Calculated properties

Within PET-OMAD-S (machine-learned potential), Bi2GeSe2Te2 [Imm2] is found to have a mean atomic volume of 30.0 Å3/atom.
BaBiClMg [P4/nmm] (P = 1 GPa) was studied in RPBE, where its mean atomic volume equals 37.5 Å3/atom.
MoReS8W2 [P-6m2] (P = 1 GPa) was studied in r2SCAN+D3(BJ), where its mean atomic volume equals 17.5 Å3/atom.
Cu [Fm-3m] was studied in MACE-MPA-0 (machine-learned potential), where its mean atomic volume equals 12.1 Å3/atom. Experimentally, it has a volume of 11.79 Å³/atom (293 K, diffraction).
Within DFT-PBE, Ba4GaO8Ta [C2/m] (+3.6% [100] uniaxial strain) is found to have a mean atomic volume of 16.6 Å3/atom.
anti-CdI2-type OTi2 (P = 4 GPa) was studied in LAK, where its mean atomic volume equals 12.3 Å3/atom.
Within GFN1-xTB (tight binding), ordered Sn0.125Si0.875 [Pm] is found to have a mean atomic volume of 23.0 Å3/atom.
OY [F-43m] (-1% isotropic strain within the (110) plane) was studied in DFT-PBEsol, where its mean atomic volume equals 17.5 Å3/atom.
ordered In0.5Ga0.5P0.5As0.5 [Pmm2] (-1.2% [010] uniaxial strain) was studied in DFT-PBE, where its mean atomic volume equals 24.9 Å3/atom.
Within DFT-PBE, ordered Mg0.5Zn0.5 [Pm-3m] is found to have a mean atomic volume of 18.0 Å3/atom.
C16 FeZr2 (+1% [100] uniaxial strain) was studied in DFT-r2SCAN, where its mean atomic volume equals 18.6 Å3/atom. Experiment gives unstrained FeZr2 (I4/mcm) a volume of 19.01 Å³/atom (diffraction).
Within DFT-PBE, CdK4P2 [R-3m] is found to have a mean atomic volume of 36.9 Å3/atom.
Within rev-vdW-DF2, ordered In0.5Ga0.5Se0.75Te0.25 [P3m1] is found to have a mean atomic volume of 28.8 Å3/atom.
Bi2STe2 [R-3m] was studied in PBEsol+D3(BJ), where its mean atomic volume equals 29.4 Å3/atom. As measured, Bi2STe2 (R-3m) has a volume of 32.48 Å³/atom (diffraction).
GeBi2Ga2S7 [P-3m1] was studied in rVV10, where its mean atomic volume equals 22.7 Å3/atom.
Within PET-OMat-S (machine-learned potential), Ag3Cu4Al5 [Cmm2] (at 5 GPa) is found to have a mean atomic volume of 14.8 Å3/atom.